Calculated properties

When Mo$_2$SSe$_2$Te in P3m1 is calculated with PBE+D3(BJ), the energy of formation is -0.63 eV per atom.
We ran PBEsol on PZT 50/50 in P4/mmm and found that its lattice constant a is 4.055 Å, its lattice constant c is 8.024 Å, its density is 8.176 g/cm³, its mean distance to the nearest neighbour is 2.140 Å, its shortest distance from O to its first shell of neighbours is 1.905 Å and its longest distance from O to its first shell of neighbours is 2.107 Å.
When zinc blende aluminum phosphide in F$\bar{4}$3m is calculated with RPBE, the mean electronic relative permittivity is 8.005, the long-wavelength refractive index (mean over directions) is 2.829 and the birefringence (extraordinary less ordinary index) is 0.000. In the lab, it shows an electronic permittivity of 7.54 and a refractive index of 3.03 (near the band-gap wavelength).
When In2NP in P4/mmm is calculated with PBEsol, the density of states within about 0.2 eV of the Fermi level is 0.400 states/eV per atom and the mean Fermi velocity is 5.119 10⁵ m/s.
When ReFePdNi$_5$ in P4/mmm is calculated with MACE-MPA-0 (machine-learned potential), the shear modulus (Hill average) is 90.46 GPa, the Young's modulus (Hill average) is 236.4 GPa, the elastic constant C11 is 281.7 GPa, the elastic constant C12 is 175.0 GPa, the elastic constant C13 is 158.2 GPa and the elastic constant C33 is 288.3 GPa.
We ran PBE on gallium nitride (at the lattice parameters of AlN) and found that its computed smallest direct gap is 2.492 eV. When unstrained GaN (2H, P63mc) is measured, the band gap is 3.4 eV.
When β-brass (CuZn) in Pm$\bar{3}$m is calculated with PW91, the density of states within about 0.2 eV of the Fermi level is 0.251 states/eV per atom and the mean Fermi velocity is 12.86 10⁵ m/s.
When Ta3Nb3C2P4 in P-3m1 is calculated with PBEsol, the density of states within about 0.4 eV of the Fermi level is 0.679 states/eV per atom.